Computed values

Ti2WN3 (Immm) was studied in DFT (PBEsol), where its density equals 9.358 g/cc, its mean nearest-neighbour (NN) spacing equals 2.100 Å, its a equals 2.970 Å, its lattice constant b equals 4.233 Å, its c-axis length equals 9.079 Å and its mean bond length between the W site and its 6 nearest neighbours equals 2.146 Å.
Within PET-MAD-S 1.6 (machine-learned potential), hexagonal WC (P6$_{3}$mc) is found to have a formation energy from the elements of 0.4 eV atom⁻¹. Measurements on WC (simple hexagonal metal sublattice, P-6m2) find a formation enthalpy of -41 kJ/mol (298 K).
Within HSEsol, rhombohedral Al$_{2}$TeSe (R3m) (lattice fixed to that of Ga$_{2}$TeSe) is found to have a calculated lowest direct bandgap of 1.550 eV.
Fe4Co3Ni (P4/mmm) (+2.25% shear strain between [100] and [001]) was studied in DFT (PBEsol), where its electronic DOS in a window of about ±0.2 eV centered on the Fermi energy equals 0.952 states/eV per atom, its spin polarisation near the Fermi level equals -69.02 %, its largest atomic spin magnetic moment equals 2.763 μ_B, its energy difference ΔE with respect to the unstrained lattice equals 2.438 meV per atom and its shear stress τ equals 3.121 GPa.
Within DFT (PBE), monoclinic Sn$_{2}$PbBaS$_{4}$ (C2/m) is found to have a volume of 28 Å^3/atom.
orthorhombic ZrHfSrBaO$_{6}$ (Pmmm) (uniaxially strained by -0.5% along [001]) was studied in DFT-LDA, where its calculated band-gap energy equals 3.3 eV.
Within GFN1-xTB (tight binding), B4PAs2Sb (Pmm2) is found to have a lowest ω$_{opt}$(Γ) (< 0 if imaginary) of 116.8 cm^-1.
orthorhombic In$_{3}$AgNi$_{2}$ (Cmmm) was studied in PET-OMat-S (machine-learned potential), where its volume equals 19 Å^3/atom.
cubic SnGeTe$_{2}$ (Fd$\bar{3}$m) was studied in LAK (remark: doubtful: it includes the strain energy of another functional's geometry), where its formation energy from the elements equals 0.0 eV atom⁻¹.
trigonal SnSi$_{5}$C$_{6}$ (P3m1) (uniaxially strained by -3% along [11$\bar{2}$0]) was studied in HSE06@PBE, where its calculated lowest direct bandgap equals 3.177 eV.
Within DFT (PBEsol), MgAu (R-3m) is found to have a formation energy from the elements of -0.4 eV atom⁻¹.
orthorhombic Nb$_{2}$Ta$_{2}$HfC$_{5}$ (Imm2) (+3% equibiaxial strain in (001)) was studied in r2SCAN meta-GGA, where its electronic DOS in a window of about ±0.2 eV centered on the Fermi energy equals 0.296 states/eV per atom.
Within rev-vdW-DF2, ZrReS2Te2 (P-6m2) (at 2 GPa) is found to have an electronic DOS in a window of about ±0.2 eV centered on the Fermi energy of 0.921 states/eV per atom.
Within SevenNet-l3i5 (machine-learned potential), CdZn3O4 (P3m1) is found to have a formation energy from the elements of -1.3 eV atom⁻¹.
Within DFT (PBEsol), Cs2RbSn3I9 (P-3m1) is found to have a calculated band-gap energy of 0.4 eV.
Within AM05, a 2D sheet of InS (-1.2% uniaxial strain along the shortest lattice vector) (remark: doubtful) is found to have a harmonic average of the effective mass of holes over crystal directions of 3.558 m_e.
trigonal AlScYN$_{3}$ (P3m1) was studied in DFT (PBEsol), where its calculated lowest direct bandgap equals 1.393 eV.
MnCu5 (P2/m) (+2.25% uniaxial strain along [001]) was studied in MACE-MPA-0 (machine-learned potential), where its energy difference ΔE with respect to the unstrained lattice equals 3.751 meV per atom and its σ$_{uniaxial}$ (tensile > 0) equals 4.278 GPa.
TaVO5 (P2/m) (at 5 GPa) was studied in DFT (PBEsol), where its volume equals 12 Å^3/atom. When TaVO5 (Pnma) at ambient pressure is measured, the volume is 16.19 Å³/atom (diffraction).
Within MACE-MPA-0 (machine-learned potential), wurtzite LaN (remark: doubtful: it relaxed to a cell whose proportions differ from the given one's by over 8%) is found to have a shear modulus (VRH average) of 36.55 GPa, a polycrystalline Young's modulus (Hill) of 96.48 GPa, an elastic tensor component C$_{11}$ of 135.9 GPa, an elastic tensor component C$_{12}$ of 91.40 GPa, an elastic tensor component C$_{13}$ of 57.03 GPa and an elastic tensor component C$_{33}$ of 127.5 GPa.
Within revTPSS, Sr2NbSnO6 (I4/m) (remark: doubtful: it includes the strain energy of another functional's geometry) is found to have a formation energy from the elements of -2.5 eV atom⁻¹.
Within r2SCAN meta-GGA, CaZn2 (P6/mmm) is found to have an electronic DOS in a window of about ±0.4 eV centered on the Fermi energy of 0.583 states/eV per atom.
Within vdW-DF-cx, hexagonal BN (P6$_{3}$/mmc) (+1% equibiaxial strain in (0001)) is found to have a lowest ω$_{opt}$(Γ) (< 0 if imaginary) of 43.57 cm^-1.
Within DFT (PBE), orthorhombic MoW$_{2}$O$_{9}$ (Cmmm) (biaxially strained by +3.6% in the (001) plane, cell otherwise fixed) is found to have an energy difference ΔE with respect to the unstrained lattice of 49.44 meV per atom and an average in-plane normal stress (+ tensile, − compressive) of 13.61 GPa.
Within PET-MAD-S 1.6 (machine-learned potential), orthorhombic Ti$_{2}$SrBaO$_{6}$ (Amm2) (biaxially strained by +3% in the (001) plane, cell otherwise fixed) is found to have an energy difference ΔE with respect to the unstrained lattice of 25.35 meV per atom and an average in-plane normal stress (+ tensile, − compressive) of 10.09 GPa.
Within DFT (PBE), CsRbCl2 (P4/mmm) (+2% biaxial strain in the (001) plane) is found to have a volume of 36 Å^3/atom.
Within PET-OMat-S+D3(BJ) (machine-learned potential), monoclinic AlGaInP$_{3}$ (Cm) (remark: without LO-TO splitting) is found to have a highest-frequency Γ mode without LO–TO splitting of 431 cm^-1.
Within PBE+D3(BJ), Tl2Al2SSe3 (P3m1) is found to have a harmonic average of the effective mass of holes over crystal directions of 0.219 m_e.
M'-LuTaO4 (P2/c) was studied in SevenNet-0 (machine-learned potential) (remark: doubtful: it relaxed to a cell whose proportions differ from the given one's by over 8%), where its volume equals 13 Å^3/atom. In experiments on it, the volume is 11.92 Å³/atom (diffraction).
Within DFT (PBE), Sn3Ge (C2/m) (+0.75% uniaxial strain along [100]) is found to have an electronic DOS in a window of about ±0.2 eV centered on the Fermi energy of 0.445 states/eV per atom.
Within DFT (PBEsol), trigonal AlGaSb$_{2}$ (P3m1) is found to have a volume of 29 Å^3/atom.
Within WC, Ge2STe (Pm) is found to have a lowest ω$_{opt}$(Γ) (< 0 if imaginary) of 54.52 cm^-1.